formula	symmetry	system	functional	result	measured
4H-germanium	No. 194	-	r2SCAN meta-GGA	cell volume per atom 23 Å³ per atom	Ge (Fd-3m): volume = 22.63 Å³/atom (diffraction)
NiPtS2	No. 164	-	LAK	D(E) averaged from about 0.2 eV below to about 0.2 eV above E_F 0.589 states/eV per atom; avg. Fermi velocity v_F 3.341 10⁵ m/s	-
Ti3Hf2C2N3	R3m	-1.2% biaxial strain in the (0001) plane	r2SCAN meta-GGA	cell volume per atom 11 Å³ per atom	-
Cu2AlGaO4	P-3m1	-	DFT (PBE)	stiffness matrix element C33 485.7 GPa; stiffness matrix element C44 33.82 GPa; Poisson's ratio ν_H in the Hill approximation 0.313; longitudinal wave velocity of the polycrystalline aggregate 6.729 km/s; v_t (polycrystal) 3.510 km/s; Θ_D (elastic) 528.2 K	-